CaAu3Ga (Pa-3): theory against experiment

Volume. In the lab it is 18.77 Å³/atom (273 K, diffraction). Calculations give 19.44 Å³/atom with r2SCAN.